Computed values

rock-salt indium(II) selenide, under biaxial strain of +1.5% in the (001) plane | PBEsol+SOC (remark: doubtful: the k-mesh, or the interpolation on it, may be too coarse; without LO-TO splitting) | highest zone-center phonon frequency: 119 cm-1; vs experiment: unstrained InSe (gamma (layered), R3m): highest zone-centre phonon 227 cm⁻¹ (Raman)
Cd4ZnSTe4 (Cm) | MACE-MPA-0 (machine-learned potential) | bulk modulus: 39 GPa